Computed values

At the r2SCAN level, SrSn4Se3S2 (Immm) (remark: doubtful) shows a me* of 0.18 m_0.

At the SG4 level, B6 Ga1 In2 (R-3m) shows an electronic density of states near the Fermi level (within about 0.2 eV) of 0.233 states/eV per atom.

According to r2SCAN, Al2 Ba1 Si2 (P-3m1) has an electronic density of states near the Fermi level (within about 0.2 eV) of 0.119 states/eV per atom.

According to AM05, Cu1 Ga2 Li1 Se4 (I-42m) has a calculated smallest direct gap of 0.568 eV.

According to GAM, Ba2 Na1 O3 (Immm) has a cell volume per atom of 20 Å3/atom.

According to LDA, Ag1 Al1 Ca2 Te4 (I-42m) has a cell volume per atom of 35 Å3/atom.

According to r2SCAN, rutile germanium(IV) oxide (P42/mnm) (-0.8% uniaxial strain along [001]) has a calculated smallest direct gap of 2.492 eV. Experimentally, unstrained GeO2 (rutile, P42/mnm) has a band gap of 4.68 eV.

According to OFR2, Sc4AsSb2Bi (P2/m) has a calculated bandgap energy of 0.0 eV.

At the HSEsol level, Al5 As4 P1 (I-4m2) shows a calculated smallest direct gap of 2.168 eV.

At the PBEsol level, Ca2 O8 Zr3 (C2/m) shows a cell volume per atom of 14 Å3/atom.

According to r2SCAN, Ge2 Si2 Ti1 V1 (F222) (on the lattice of TiNbGe2Si2) has an average nearest-neighbour interatomic distance of 2.584 Å and a mean V-site bond distance (CN = 10) of 2.746 Å.

According to WC, Ni2 Y1 Zn3 (P6/mmm) has an electronic density of states near the Fermi level (within about 0.2 eV) of 0.639 states/eV per atom.

According to r2SCAN+D3(BJ), As1 I1 Zn2 (I-42d) has a hole effective mass (harmonic mean over directions) of 0.304 m_0 and a highest Gamma-point phonon wavenumber of the calculated cell of 300.7 cm⁻¹.

According to v2-sregTM, RuGa2 (Fddd) (at 4.5 GPa) has a calculated smallest direct gap of 1.102 eV.

According to r2SCAN, Au2 Hg1 S1 Se3 Sn1 (Cm) has a hole effective mass (harmonic mean over directions) of 0.492 m_0.

At the PET-OMAD-S (machine-learned potential) level, CaCl2 (calcium dichloride) (Fm-3m) (remark: without LO-TO splitting) shows a maximum zone-center phonon frequency (no LO-TO splitting) of 192 cm⁻¹.

At the rVV10 level, Y4O4I3Br (Cm) shows a bulk modulus B of 40 GPa.

According to AK13, Fe1 Nb2 Pt1 Sn2 (I-42d) (remark: doubtful) has a me* of 0.27 m_0.

According to rigid-ion Morse (force field), SrAl2O4 (strontium monoaluminate) (Pnma) has a cell volume per atom of 10 Å3/atom. Experiment gives SrAl2O4 (P21) a volume of 13.71 Å³/atom (diffraction).

At the PBEsol+SOC level, MgPtCuSn (F-43m) (remark: without LO-TO splitting) shows a maximum zone-center phonon frequency (no LO-TO splitting) of 254 cm⁻¹.

According to PBEsol+DMFT, CrB-type niobium monoboride has a maximum long-time d-shell magnetic moment in the paramagnetic phase of 0.000 μB, an instantaneous d-shell moment (maximum over sites) of 1.683 μB and a quasiparticle mass renormalization of 1.067.

According to MACE-MPA-0 (machine-learned potential), Mo3 Nb4 Pt1 (Pmmm) (+4.5% biaxial strain in the (001) plane, other dimensions held) has an energy difference ΔE with respect to the unstrained lattice of 99.19 meV atom⁻¹ and a mean in-plane stress σ∥ (positive = tensile) of 18.90 GPa.

At the vdW-DF-cx level, In2 Pd1 (I4/mcm) (+1.6% biaxial strain in the (100) plane, other dimensions held) (remark: doubtful) shows an electronic density of states near the Fermi level (within about 0.2 eV) of 0.387 states/eV per atom.

At the PET-OMat-S (machine-learned potential) level, ZnCN2 (zinc carbodiimide) (R-3m) shows a single-crystal elastic constant C44 of 13.29 GPa, a highest Gamma-point phonon wavenumber of the calculated cell of 2055 cm⁻¹ and a ν (Hill average) of 0.357.